Calculations on orthorhombic hafnium zirconium titanium germanide HfZrTi2Ge8 [Pmm2] ((1,1) superlattice) with PET-MAD-S 1.6 (machine-learned potential) yield an average volume per atom of 17.0 A^3/atom.
With r²SCAN, we obtain for triclinic RbHSO3 [P-1] an average volume per atom of 14.9 A^3/atom.
With PET-OMat-S (machine-learned potential), we obtain for tetragonal intermetallic AgCd5 [P4/mmm] an average volume per atom of 21.5 A^3/atom.
With r2SCAN+D3(BJ), we obtain for rhombohedral intermetallic Nb3TaTiMo2 [R3m] ((1,1) superlattice) an average volume per atom of 16.8 A^3/atom.
With r²SCAN, we obtain for tetragonal Ga2VPO8 [P-4] ((1,1) superlattice) an average volume per atom of 16.6 A^3/atom.
Calculations on orthorhombic hafnium tin nitride Hf3SnN [Cmcm] with PET-OMat-S (machine-learned potential) yield an average volume per atom of 17.8 A^3/atom.
Calculations on triclinic InAl2GaAs2Sb2 [P1] with PBEsol yield an average volume per atom of 27.0 A^3/atom.
Calculations on Y2CSe [R3m] with PBEsol yield an average volume per atom of 19.6 A^3/atom.
With LAK, we obtain for tetragonal zirconium tantalum nitride ZrTa2N [P4/nmm] an average volume per atom of 16.0 A^3/atom.
Calculations on tetragonal intermetallic TaMoRh2 [P4/mmm] ((1,1) superlattice) with r²SCAN yield an average volume per atom of 15.1 A^3/atom.
Calculations on W2C3 [Cmcm] with PBEsol yield an average volume per atom of 9.4 A^3/atom.
Calculations on 6R-TaS2 with HSE06+D3(BJ) yield an average volume per atom of 17.9 A^3/atom. As measured, TaS2 (Fmm2) has a volume of 35.06 Å³/atom (diffraction).
Calculations on 1T-PdTe2 with rVV10 yield an average volume per atom of 26.2 A^3/atom. As measured, it has a volume of 23.90 Å³/atom (113 K, diffraction).
With EAM (force field), we obtain for monoclinic intermetallic Fe2Co2Ni3Pd3 [Pm] ((1,1) superlattice) an average volume per atom of 12.4 A^3/atom.
Calculations on PtAuAg2 [R-3m] (2 + 2 superlattice) with EAM (force field) yield an average volume per atom of 16.0 A^3/atom.
With SevenNet-0 (machine-learned potential), we obtain for Sn6TeSe [Pmmm] (1 + 1 superlattice) an average volume per atom of 29.8 A^3/atom.
With PBEsol, we obtain for trigonal CV2 [P-3m1] an average volume per atom of 10.7 A^3/atom. When CV2 (Pbcn) is measured, the volume is 10.99 Å³/atom (diffraction).
With r²SCAN, we obtain for monoclinic Pd2Pb2SeS [Pc] ((2,2) superlattice) an average volume per atom of 21.6 A^3/atom.
Calculations on tetragonal intermetallic Sc2AuCd [P4/mmm] with PBEsol yield an average volume per atom of 20.0 A^3/atom.
With MACE-MPA-0 (machine-learned potential), we obtain for In2SeS [P4/nmm] (2 + 2 superlattice) an average volume per atom of 24.6 A^3/atom.
Calculations on PtNi4 [I4/m] with PET-OMat-S (machine-learned potential) yield an average volume per atom of 11.8 A^3/atom.
Calculations on monoclinic vanadium molybdenum boride VMoB3 [C2/m] ((2,2) superlattice) with MACE-MPA-0 (machine-learned potential) yield an average volume per atom of 8.9 A^3/atom.
With r²SCAN, we obtain for orthorhombic InCrFBrCl [Pmm2] ((2,2) superlattice) an average volume per atom of 22.3 A^3/atom.
Calculations on orthorhombic intermetallic TiNi5 [Cmmm] with HSE06 yield an average volume per atom of 11.1 A^3/atom.
Calculations on chalcopyrite-type CuPN2 with PET-OMat-S+D3(BJ) (machine-learned potential) yield an average volume per atom of 9.5 A^3/atom.
Calculations on hexagonal barium strontium gold silicide BaSrAu2Si2 [P-6m2] ((1,1) superlattice) with SevenNet-l3i5 (machine-learned potential) yield an average volume per atom of 26.5 A^3/atom.
Calculations on rhombohedral AgInSeS [R3m] ((1,1) superlattice) with PBEsol yield an average volume per atom of 20.4 A^3/atom.
Calculations on hexagonal ordered AlSb0.5As0.5 [P-6m2] ((1,1) superlattice) with PBEsol yield an average volume per atom of 20.5 A^3/atom.
Calculations on hexagonal intermetallic Ti6HfAl [P-6m2] ((1,1) superlattice) with PET-OMAD-S (machine-learned potential) yield an average volume per atom of 17.1 A^3/atom.
Calculations on Ba2AgIrS4 [Amm2] (2 + 2 superlattice) with PET-MAD-S 1.6 (machine-learned potential) yield an average volume per atom of 25.8 A^3/atom.
With HSE06, we obtain for Hf2SiGeO8 [P2/c] (2 + 2 superlattice) an average volume per atom of 11.1 A^3/atom.
With PET-OMat-S (machine-learned potential), we obtain for tetragonal nickel silicide Ni4Si [I4/m] an average volume per atom of 10.7 A^3/atom.